First-principles data

TiTaMo2 (space group Pmmm) | PET-OMAD-S (machine-learned potential) | Voigt–Reuss–Hill shear modulus 45.16 GPa | VRH Young's modulus 125.6 GPa | VRH Poisson's ratio 0.391 | aggregate compressional wave velocity VP 4.779 km/s | polycrystalline shear wave velocity 2.024 km/s | Debye temperature from elastic wave velocities 271.2 K
TaNb3WC5 (space group R3m) | PET-MAD-S 1.6 (machine-learned potential) | formation enthalpy -0.53 eV per atom
Ge4TeSe3 (space group R3m) | GGA-PBE (remark: without LO-TO splitting) | highest phonon wavenumber at q = 0 (without LO–TO splitting) 159 cm-1
InGa4P5 (space group Imm2) | WC | directional harmonic mean hole mass ⟨1/mh*⟩⁻¹ 0.187 m₀
1T-NbTe₂ (space group P3̄m1) | LDA | mean density of states in a window of roughly ±0.2 eV centred on EF 0.634 states/eV per atom | Fermi-surface average of vF 4.692 10⁵ m/s
Ti₂CoPtSi₂ (titanium cobalt platinum silicide) (space group P2₁/m), uniaxial strain ∥ [100]: +1.2% | GGA-PBEsol | a-axis lattice constant 6.260 Å | lattice parameter b 3.695 Å | unit-cell parameter c 7.075 Å | ρ 8.237 g cm⁻³ | ⟨dNN⟩ 2.385 Å | minimum distance from Si to its nearest neighbors 2.237 Å
Ru₃Ge (ruthenium germanide) (space group Pm3̄m) | GGA-PBEsol (remark: doubtful) | largest local spin magnetic moment μ_spin 0.173 μB
Ge2STe (space group Cm) | GGA-PBE (remark: doubtful) | a-axis lattice constant 7.532 Å
Bi₃SbSe₆, free-standing 2D crystal | rSCAN (remark: doubtful) | conduction band minimum below the vacuum level 4.93 eV
Mg₃Zn₅O₈ (magnesium zinc oxide) (space group Pm), Pm site ordering, fraction of unlike pairs = 46% | GGA-PBEsol | relative energy vs. the Pm ordering with 42% heteroatomic pairs -0.321 meV atom⁻¹
wurtzite SiGe (space group P63mc), +2% uniaxial strain along [1-100] | PW91 | strain energy 3.900 meV atom⁻¹ | uniaxial tensile stress (negative in compression) 2.823 GPa
CuGaCl2Br2 (space group Cm) | PBE+D3(BJ) | formation enthalpy -0.79 eV per atom
Zn₂SSe (space group P4̄m2) | GW (G0W0 from PBE) | calculated smallest direct gap 2.612 eV
CsRbH₂ (cesium rubidium hydride) (space group P4/mmm) | PBE+SOC (remark: without LO-TO splitting) | highest phonon wavenumber at q = 0 (without LO–TO splitting) 552 cm-1
GeBiSbTe₄, free-standing 2D crystal | MS2 | conduction band minimum below the vacuum level 4.24 eV
SmCoGa intermetallic (space group Pnma) | GGA-PBE | formation enthalpy -0.28 eV per atom
chalcopyrite CuBS₂ | PET-OMat-S+D3(BJ) (machine-learned potential) | formation enthalpy -0.46 eV per atom
WS₂ (tungsten sulfide), free-standing 2D crystal, in-plane εxx = εyy = -2% | WC | conduction band minimum below the vacuum level 3.74 eV
Ti₂TaNbN₄ (titanium tantalum niobium nitride) (space group P2/m), 4 GPa | GGA-PBE | mean density of states in a window of roughly ±0.2 eV centred on EF 0.433 states/eV per atom
NbN (niobium nitride) (space group Fm3̄m) | revPBE | incompressibility 299 GPa [experiment: bulk modulus = 319 GPa (on a polycrystal)]
fluorite-type LaH₂ (space group Fm3̄m) | PET-MAD-S 1.6 (machine-learned potential) | lowest optical-branch frequency at the BZ center (negative for an imaginary mode) 816.6 cm-1
WMoO6, sheet, +0.8% biaxial strain in its plane | LDA | me* 0.61 m₀
HfNbTi₂O₈ (hafnium niobium titanium oxide) (space group Cmm2), uniaxial strain ∥ [100]: -2% | GGA-PBEsol | maximum distance from O to its first-shell neighbors 2.066 Å | avg. transverse strain εT 0.342 %
Li₂TaBiN₄ (lithium tantalum bismuth nitride) (space group C2/m) | GGA-PBE | volume per atom 12.1 Å³/atom